First-principles data

r2SCAN predicts that In5As4Sb [I-4m2] has an enthalpy of formation of -0.35 eV per atom.
MACE-MPA-0 (machine-learned potential) predicts that VGaRu$_{2}$ [P4/mmm, No. 123] has an enthalpy of formation of -0.38 eV per atom.
r2SCAN gives Rb$_{2}$CdF$_{6}$ [Fm-3m, No. 225] (remark: doubtful) a mean distance d$_{avg}$ of the 6 nearest atoms from the Cd site of 2.045 Å.
r2SCAN gives PtZnSi [F-43m, No. 216] a DOS within ~0.2 eV of E$_{F}$ of 0.367 states/eV per atom, a mean Fermi speed of 10.68 10⁵ m/s, a directionally averaged bare plasma frequency of 8.370 eV and a direction-averaged ρλ of 7.820 10⁻¹⁶ Ω m².
PBEsol gives CuAuZnGeS$_{4}$ [I-4, No. 82] an enthalpy of formation of -0.37 eV per atom.
PET-OMAD-S (machine-learned potential) gives ordered IrBiSe$_{0.75}$S$_{0.25}$ [R3, No. 146] a mean atomic volume of 20.4 Å³ per atom.
PBEsol predicts that BeAg2TiSe4 [I-4] (at 2 GPa) has a frequency of the lowest Γ-point optical mode (negative values denote imaginary frequencies) of 19.39 cm^-1, a mean electronic dielectric constant ε$_{∞}$ of 10.64 and a polarization-averaged long-wavelength refractive index of 3.263.
r2SCAN+D3(BJ) gives Au$_{2}$CS$_{3}$ [P2$_{1}$/m, No. 11] a ρ$_{calc}$ of 6.794 g/cc, a mean nearest-neighbor separation of 1.905 Å, a unit-cell parameter a of 3.730 Å, a b-axis length of 10.75 Å, a c-axis lattice parameter of 6.138 Å and an interaxial angle β in the conventional cell of 94.15 deg.
LDA predicts that H8PNF2 [F-43m] has a m$_{h}$* (harmonic average over directions) of 2.147 m0.
TM predicts that Zr$_{4}$CO$_{3}$ [Pm-3m, No. 221] has a DOS within ~0.4 eV of E$_{F}$ of 0.428 states/eV per atom.
r2SCAN+rVV10 gives Ca$_{2}$CoO$_{3}$ [Immm, No. 71] a mean atomic volume of 12.1 Å³ per atom. When Ca2CoO3 (Cm) is measured, the volume is 19.71 Å³/atom (diffraction).
MACE-MPA-0 (machine-learned potential) gives SrCuAlSi$_{2}$ [I-4m2, No. 119] a mean atomic volume of 18.5 Å³ per atom.
HSE06+D3(BJ) gives ordered Zr$_{0.5}$Ti$_{0.5}$S$_{1.5}$Se$_{0.5}$ [Cm, No. 8] a mean atomic volume of 20.3 Å³ per atom.
LDA predicts that B3 BeSe (+1% biaxial (001) strain at constant perpendicular cell length) has a theoretical E$_{g}$ (direct) of 4.249 eV. When unstrained BeSe (zincblende, F-43m) is measured, the smallest direct gap is 5.5 eV (direct gap at zone centre).
SevenNet-l3i5 (machine-learned potential) predicts that PbRe$_{2}$O$_{6}$ [P-31m, No. 162] has a frequency of the lowest Γ-point optical mode (negative values denote imaginary frequencies) of 43.02 cm^-1.
PBEsol gives ScB4N5 [I-4m2] (on the lattice of AlB4N5) a frequency of the lowest Γ-point optical mode (negative values denote imaginary frequencies) of -103.8 cm^-1.